Simulation summary

AM05 gives SiGe [#156] (at 3 GPa) (remark: without LO-TO splitting) an ω$_{max}$(Γ) of 493 cm^-1. Experiment gives Si0.5Ge0.5 (diamond-type random alloy, Fd-3m) a highest zone-centre phonon of 490 cm⁻¹ (film, 300 K, Raman scattering).